Simulation summary

TlThTe₂Br (100) in P2₁/m, #11, 9.1 Å slab by hybrid DFT (HSE06) => calculated E_g (direct) 2.047 eV
PdCu3, (100) film, about 7 Å thick, with Cd for the outermost Cu by DFT (r2SCAN) => electronic DOS in a window of about ±0.2 eV centered on the Fermi energy 0.372 states/eV per atom
barium silver nitride Ba₄Ag₂N, (010)-cut slab, thickness ≈ 12 Å, indices referred to the ordered cell, Ca substituted for the outermost Ba by HISS => E_vac − E_F 2.5 eV
LiRuO3 in Pnma, (001) surface, 7.5 Å film by hybrid DFT (HSE06) (remark: doubtful) => calculated E_g (direct) 0.558 eV
La₂LiO₃H in Immm, #71 by hybrid DFT (HSE06) => formation enthalpy -2.7 eV/atom
yttrium copper telluride Y₂CuTe in Cmcm, #63, (110) surface plane, 7.9 Å slab by TASK => electronic DOS in a window of about ±0.2 eV centered on the Fermi energy 0.770 states/eV per atom
Al₂Ga₂AsSb₃ in Cm, #8, point defect Vac_Sb× (site 3 of 6), 48-atom cell, chemical potentials of the pure elements by DFT (r2SCAN) (remark: doubtful) => defect formation enthalpy ΔH_f 3.3 eV
niobium telluride NbTe₂ in P6₃/mmc, #194 by rVV10 => mean atomic volume 28 Å³ per atom; vs expt.: NbTe2 (C2/m): volume 26.20 Å³/atom (diffraction)
CuAsF₅ in C2/c, #15, 2D sheet, 1-layer by r²SCAN+D4 (remark: not the ground state) => m_h* (harmonic average over directions) 1.461 m0, maximum site-projected spin moment 0.783 μB
YCd₃ intermetallic in Immm, #71 by DFT (PBEsol) => mean atomic volume 22 Å³ per atom; vs expt.: YCd3 (Fm-3m): volume 25.45 Å³/atom (diffraction)
K2AgAuTe2 in P-6m2 by DFT (r2SCAN) => calculated energy band gap 0.0 eV
GaInPSb in Cm, #8 by hybrid DFT (HSE06) => calculated widest DOS gap near the Fermi level E_F 0.393 eV, calculated ε(lowest unoccupied) − ε(highest occupied) 0.393 eV
YNi₂In intermetallic in P6₃/mmc, #194, point defect Ni_In×, 32-atom cell, chemical potentials of the pure elements by N12 (remark: doubtful: it includes the strain energy of another functional's geometry) => defect formation enthalpy ΔH_f 1.1 eV
hafnium germanide Hf₃Ge in P1, #1, point defect Al_Ge, sublattice concentration 1/8 by PET-MAD-S 1.6 (machine-learned potential) => ΔE_sub 1.3 eV
Cr3Si-type PtV₃, point defect Cd_Pt, sublattice concentration 1/8 by DFT (r2SCAN) => electronic DOS in a window of about ±0.4 eV centered on the Fermi energy 1.135 states/eV per atom
Nb₃WMo₄ intermetallic in P4/mmm, #123 by HSE12s => electronic DOS in a window of about ±0.4 eV centered on the Fermi energy 0.486 states/eV per atom